formula & symmetry & case & functional & result & experimental value \\
\hline
trigonal MoWSTe3 & P3m1 & +2% strain applied along the [1-100] axis & rVV10 & cell length a 3.541 angstrom; c lattice constant 13.76 angstrom; calculated density 7.812 g/cm3; ⟨dNN⟩ 2.664 angstrom; shortest Mo–neighbor distance in the first coordination shell 2.744 angstrom; first-shell Mo bond distance (max.) 2.763 angstrom & - \\
trigonal Cd3SSeTe & P3m1 & ε_biax = -2% in the (11-20) plane & DFT-PBEsol & cell length a 4.295 angstrom; c lattice constant 10.45 angstrom; calculated density 5.616 g/cm3; ⟨dNN⟩ 2.590 angstrom; shortest Se–neighbor distance in the first coordination shell 2.601 angstrom; first-shell Se bond distance (max.) 2.637 angstrom & - \\
β-Ge3N4 & P63/m & +0.8% uniaxial strain along [0001] & DFT-PBE & cell length a 8.117 angstrom; c lattice constant 3.139 angstrom; calculated density 5.080 g/cm3; ⟨dNN⟩ 1.856 angstrom; shortest N–neighbor distance in the first coordination shell 1.852 angstrom; first-shell N bond distance (max.) 1.864 angstrom & unstrained Ge3N4 (P63/m): a = 8.032 Å (powder diffraction); unstrained Ge3N4 (phase not stated): density = 5.25 g/cm³ (300 K) \\
HfPtSe4 & P2/m & - & PBE+D3(BJ) & cell length a 5.881 angstrom; unit-cell edge length b 3.743 angstrom; c lattice constant 6.110 angstrom; calculated density 8.520 g/cm3; ⟨dNN⟩ 2.575 angstrom; conventional-cell β 92.20 ° & - \\
orthorhombic TiZr2NbSi4 (titanium zirconium niobium silicide) & Pmmm & - & DFT-PBE & cell length a 3.760 angstrom; unit-cell edge length b 4.664 angstrom; c lattice constant 7.611 angstrom; calculated density 5.419 g/cm3; ⟨dNN⟩ 2.642 angstrom & - \\
WC-type NbN & - & ε_biax = -0.8% in the (0001) plane & DFT-PBE & cell length a 2.936 angstrom; c lattice constant 2.889 angstrom; calculated density 8.232 g/cm3; ⟨dNN⟩ 2.227 angstrom; shortest Nb–neighbor distance in the first coordination shell 2.227 angstrom; first-shell Nb bond distance (max.) 2.227 angstrom & unstrained NbN (P-6m2): a = 2.94, c = 2.79 Å (diffraction); unstrained NbN (fcc, Fm-3m): density = 8.4 g/cm³ (298 K) \\
Co3PdB2 & Fmm2 & - & DFT-PBEsol & cell length a 4.313 angstrom; unit-cell edge length b 7.196 angstrom; c lattice constant 7.108 angstrom; calculated density 9.177 g/cm3; ⟨dNN⟩ 2.143 angstrom; shortest Co–neighbor distance in the first coordination shell 2.125 angstrom & - \\
cubic AlGe2TaO6 & Fm-3m & pressure: 8 GPa & DFT (LDA) & cell length a 7.512 angstrom; calculated density 7.037 g/cm3; ⟨dNN⟩ 2.000 angstrom; shortest Ge–neighbor distance in the first coordination shell 2.657 angstrom; first-shell Ge bond distance (max.) 2.657 angstrom; relative change in volume ΔV/V0 -3.462 % & - \\
rhombohedral AlCuSSe & R3m & ε_biax = -2.25% in the (11-20) plane & DFT-PBE & cell length a 3.831 angstrom; c lattice constant 18.84 angstrom; calculated density 4.121 g/cm3; ⟨dNN⟩ 2.272 angstrom; shortest Se–neighbor distance in the first coordination shell 2.467 angstrom; first-shell Se bond distance (max.) 2.493 angstrom & - \\
In4TeSe2S & Fmm2 & - & DFT (LDA) & cell length a 6.668 angstrom; unit-cell edge length b 11.19 angstrom; c lattice constant 11.17 angstrom; calculated density 6.188 g/cm3; ⟨dNN⟩ 2.761 angstrom; shortest Te–neighbor distance in the first coordination shell 2.791 angstrom & - \\
monoclinic Ge8S3Se5 & C2/m & pressure: 1 GPa & DFT-r2SCAN & cell length a 13.47 angstrom; unit-cell edge length b 7.782 angstrom; c lattice constant 6.744 angstrom; calculated density 5.340 g/cm3; ⟨dNN⟩ 2.729 angstrom; shortest Ge–neighbor distance in the first coordination shell 2.705 angstrom & - \\
monoclinic Nb8CN7 & C2/m & - & DFT-r2SCAN & cell length a 10.34 angstrom; unit-cell edge length b 5.972 angstrom; c lattice constant 7.582 angstrom; calculated density 8.274 g/cm3; ⟨dNN⟩ 2.203 angstrom; conventional-cell β 133.0 ° & - \\
monoclinic InGa6AlN8 (indium gallium aluminum nitride) & Cm & -3% strain applied along the [100] axis & DFT-PBEsol & cell length a 21.04 angstrom; unit-cell edge length b 3.234 angstrom; c lattice constant 5.596 angstrom; calculated density 6.042 g/cm3; ⟨dNN⟩ 1.929 angstrom; shortest Ga–neighbor distance in the first coordination shell 1.885 angstrom & - \\
3C-SiC & F-43m & - & DFT-PBE & cell length a 4.379 angstrom; calculated density 3.171 g/cm3; ⟨dNN⟩ 1.896 angstrom & a = 4.359 Å (3C, 300 K), density = 3.18 g/cm³ (whiskers, mostly beta) \\
beta-SrSi2 & I41/amd & +2.4% uniaxial strain along [001] & DFT-r2SCAN & cell length a 4.423 angstrom; c lattice constant 14.15 angstrom; calculated density 3.451 g/cm3; ⟨dNN⟩ 2.640 angstrom; shortest Si–neighbor distance in the first coordination shell 2.340 angstrom; first-shell Si bond distance (max.) 2.515 angstrom & SrSi2 (α-ThSi2 type, I41/amd): a = 4.438, c = 13.83 Å (high-pressure high-temperature synthesised form, X-ray diffraction), density = 3.51 g/cm³ (high-pressure high-temperature synthesised form, X-ray diffraction) \\
monoclinic In2Na2GeS6 & Cc & - & DFT-PBEsol & cell length a 12.05 angstrom; unit-cell edge length b 7.910 angstrom; c lattice constant 12.27 angstrom; calculated density 3.243 g/cm3; ⟨dNN⟩ 2.405 angstrom; conventional-cell β 108.8 ° & a = 12.165, b = 7.821, c = 12.236 Å (single crystal, 293 K, single-crystal X-ray diffraction, on the paper's own axes), density = 3.256 g/cm³ (monoclinic, from X-ray cell) \\
trigonal ZrWS3Se & P3m1 & ε_biax = -1.2% in the (0001) plane & r²SCAN+D3(BJ) & cell length a 3.352 angstrom; c lattice constant 12.50 angstrom; calculated density 6.146 g/cm3; ⟨dNN⟩ 2.499 angstrom; shortest Se–neighbor distance in the first coordination shell 2.550 angstrom; first-shell Se bond distance (max.) 2.550 angstrom & - \\
orthorhombic intermetallic YZnIn & Imma & +3% strain applied along the [010] axis & DFT-PBE & cell length a 5.543 angstrom; unit-cell edge length b 6.141 angstrom; c lattice constant 8.019 angstrom; calculated density 6.548 g/cm3; ⟨dNN⟩ 2.976 angstrom; shortest In–neighbor distance in the first coordination shell 2.880 angstrom & - \\
rhombohedral Al3V3N8 (aluminum vanadium nitride) & R-3m & ε_biax = -4.5% in the (0001) plane & DFT-PBE & cell length a 5.554 angstrom; c lattice constant 14.65 angstrom; calculated density 4.403 g/cm3; ⟨dNN⟩ 1.848 angstrom; shortest N–neighbor distance in the first coordination shell 1.802 angstrom; first-shell N bond distance (max.) 2.007 angstrom & - \\
orthorhombic InNa3O2 (indium sodium oxide) & Pmmm & - & DFT-r2SCAN & cell length a 3.366 angstrom; unit-cell edge length b 4.407 angstrom; c lattice constant 6.887 angstrom; calculated density 3.507 g/cm3; ⟨dNN⟩ 2.252 angstrom & - \\
monoclinic Cd2WMoO8 (cadmium tungsten molybdenum oxide) & P2 & +1.2% strain applied along the [001] axis & DFT-PBEsol & cell length a 5.003 angstrom; unit-cell edge length b 5.859 angstrom; c lattice constant 5.104 angstrom; calculated density 7.024 g/cm3; ⟨dNN⟩ 1.898 angstrom; shortest Mo–neighbor distance in the first coordination shell 1.771 angstrom & - \\
T2-Mo5B2Si & - & pressure: 2.5 GPa & DFT-r2SCAN & cell length a 6.013 angstrom; c lattice constant 11.06 angstrom; calculated density 8.791 g/cm3; ⟨dNN⟩ 2.290 angstrom; shortest Si–neighbor distance in the first coordination shell 2.560 angstrom; first-shell Si bond distance (max.) 2.766 angstrom & Mo5B2Si (Cr5B3 type (D8l), I4/mcm) at ambient pressure: a = 6.01, c = 11.03 Å; Mo5B2Si (T2, I4/mcm) at ambient pressure: density = 8.81 g/cm³ \\
Zn2SeTe & R3m & -1% biaxial strain in the (0001) plane & DFT-PBE & cell length a 4.178 angstrom; c lattice constant 20.77 angstrom; calculated density 5.352 g/cm3; ⟨dNN⟩ 2.525 angstrom; shortest Te–neighbor distance in the first coordination shell 2.613 angstrom; first-shell Te bond distance (max.) 2.670 angstrom & - \\
chalcopyrite CuInSe2 & I-42d & - & DFT-PBEsol & cell length a 5.766 angstrom; c lattice constant 11.61 angstrom; calculated density 5.790 g/cm3; ⟨dNN⟩ 2.453 angstrom; shortest Cu–neighbor distance in the first coordination shell 2.399 angstrom; first-shell Cu bond distance (max.) 2.399 angstrom & a = 5.78, c = 11.62 Å, density = 5.75 g/cm³ \\
rocksalt LuS & Fm-3m & - & DFT-PBE & cell length a 5.378 angstrom; calculated density 8.839 g/cm3; ⟨dNN⟩ 2.689 angstrom; d_min(Lu–any atom) 2.689 angstrom & a = 5.348 Å (diffraction) \\
orthorhombic TaNbSe5 (tantalum niobium selenide) & Cmcm & pressure: 2 GPa & DFT-r2SCAN & cell length a 9.607 angstrom; unit-cell edge length b 11.42 angstrom; c lattice constant 9.621 angstrom; calculated density 4.208 g/cm3; ⟨dNN⟩ 2.409 angstrom; shortest Nb–neighbor distance in the first coordination shell 2.364 angstrom & - \\
monoclinic Bi4AsO4I & C2/m & +0.75% strain applied along the [100] axis & DFT-PBEsol & cell length a 12.97 angstrom; unit-cell edge length b 3.896 angstrom; c lattice constant 8.093 angstrom; calculated density 9.309 g/cm3; ⟨dNN⟩ 2.454 angstrom; shortest O–neighbor distance in the first coordination shell 2.235 angstrom & - \\
orthorhombic PdNiSi2 (palladium nickel silicide) & Pmn21 & - & DFT-PBE & cell length a 3.415 angstrom; unit-cell edge length b 5.428 angstrom; c lattice constant 5.918 angstrom; calculated density 6.699 g/cm3; ⟨dNN⟩ 2.357 angstrom; shortest Ni–neighbor distance in the first coordination shell 2.359 angstrom & - \\
orthorhombic Mg3ZnO4 (magnesium zinc oxide) & Cmmm & - & DFT-PBE & cell length a 6.035 angstrom; unit-cell edge length b 8.539 angstrom; c lattice constant 3.023 angstrom; calculated density 4.313 g/cm3; ⟨dNN⟩ 2.122 angstrom; shortest Zn–neighbor distance in the first coordination shell 2.161 angstrom & - \\
Pb2BiTaO6 & Amm2 & -1.5% biaxial strain in the (100) plane & DFT-PBEsol & cell length a 8.146 angstrom; unit-cell edge length b 6.235 angstrom; c lattice constant 6.419 angstrom; calculated density 9.170 g/cm3; ⟨dNN⟩ 2.063 angstrom; shortest Ta–neighbor distance in the first coordination shell 1.854 angstrom & - \\
orthorhombic intermetallic GdFePt & Imma & ε_biax = +2.4% in the (001) plane & DFT-PBE & cell length a 5.209 angstrom; unit-cell edge length b 5.704 angstrom; c lattice constant 7.397 angstrom; calculated density 12.33 g/cm3; ⟨dNN⟩ 2.768 angstrom; shortest Gd–neighbor distance in the first coordination shell 3.026 angstrom & - \\
monoclinic SiO2 & C2/c & - & DFT-r2SCAN & cell length a 8.938 angstrom; unit-cell edge length b 4.851 angstrom; c lattice constant 8.673 angstrom; calculated density 2.304 g/cm3; ⟨dNN⟩ 1.607 angstrom; conventional-cell β 112.9 ° & SiO2 (hexagonal quartz-like): density = 2.65 g/cm³ \\